When BaWO4 (I41/a) is measured, a = 5.65, c = 12.725 Å (tetragonal). At the B3LYP level, tetragonal BaWO4 shows an a-axis lattice constant of 5.710 angstrom and a lattice constant c of 12.911 angstrom.
Measurements on CoCl2 (R-3m) find an optical gap of 3.35 eV (single crystal, charge-transfer absorption edge). According to vdW-DF-cx, CdCl2-type CoCl2 has a calculated smallest direct band-gap energy Eg,dir of 0.09 eV.
In experiments on CuI (F-43m), the static permittivity is 6.5 (experimental value quoted from Hanson et al.). At the r2SCAN+rVV10 level, marshite (CuI) shows a static relative permittivity of 6.9.
Measurements on Li2CdGeS4 (Pmn21) find a band gap of 3.1 eV (powder, diffuse reflectance). At the LAK level, Li2CdGeS4 (Pmn21) shows a calculated smallest direct band-gap energy Eg,dir of 3.02 eV.
When RuP4 (P-1) is measured, the band gap is 0.64 eV (h, triclinic, powder, 400 to 550 K, thermal gap, twice the resistivity activation energy, resistivity vs temperature). According to QSGW with the vertex, beta-RuP4 (r²SCAN-relaxed geometry) has a calculated smallest direct band-gap energy Eg,dir of 1.93 eV.
According to r2SCAN, B2 TiCo has a local spin moment on Ti of 0.28 μ_B and a local spin moment on Co of 1.42 μ_B.
In experiments on CoF2 (P42/mnm), the shear modulus is 37.71 GPa (rutile, 298 K, Hill average from single-crystal elastic constants, ultrasonic pulse) and the Poisson's ratio is 0.347 (rutile, 298 K, Hill average from single-crystal elastic constants, ultrasonic pulse). At the vdW-DF-cx level, CoF2 (P42/mnm) shows a G_iso of 34.9 GPa, an isotropic modulus of elasticity E of 94.7 GPa, an effective isotropic Poisson ratio of 0.357, an elastic stiffness c11 of 124 GPa, an elastic stiffness c12 of 99.4 GPa and an elastic stiffness c13 of 91.3 GPa.
In experiments on MgF2 (P42/mnm), the volume is 10.73 Å³/atom (diffraction). At the optB86b-vdW level, rutile MgF2 (P42/mnm) shows an average volume per atom of 11.1 Å³/atom.
According to AM05, orthorhombic PdSe2 has a calculated smallest direct band-gap energy Eg,dir of 0.75 eV.
In the lab, Re2P (Pnma) shows a volume of 13.62 Å³/atom (diffraction). At the optB88-vdW level, Re2P (Pnma) shows an average volume per atom of 14.0 Å³/atom.
In the lab, ScIr (Pm-3m) shows a formation enthalpy of -180 kJ/mol (give or take 0.031, by direct synthesis calorimetry). According to PBE0, B2 ScIr has a formation energy per atom of -1.23 eV per atom.
At the G0W0 from HSE06 level, Tl4Ta2S11 (P-1) (cell and ions relaxed in r2SCAN+rVV10) shows a calculated energy gap of 2.61 eV.
When TlGaTe2 (I4/mcm) is measured, the band gap is 1.2 eV (indirect). At the vdW-DF3-opt2 level, TlGaTe2 (I4/mcm) shows a calculated energy gap of 0.18 eV.
At the HSE06+D3 level, ilmenite NaBiO3 (R-3) shows a calculated smallest direct band-gap energy Eg,dir of 3.01 eV.
At the HSE06+D3 level, GaNb4S8 (F-43m) shows a local spin moment on Nb of 0.00 μ_B.
Experiment gives Gd4GaSbS9 (Aea2) a band gap of 2.41 eV (orthorhombic). According to CAM-B3LYP, Gd4GaSbS9 (Aea2) (r²SCAN-relaxed geometry) has a calculated energy gap of 5.90 eV.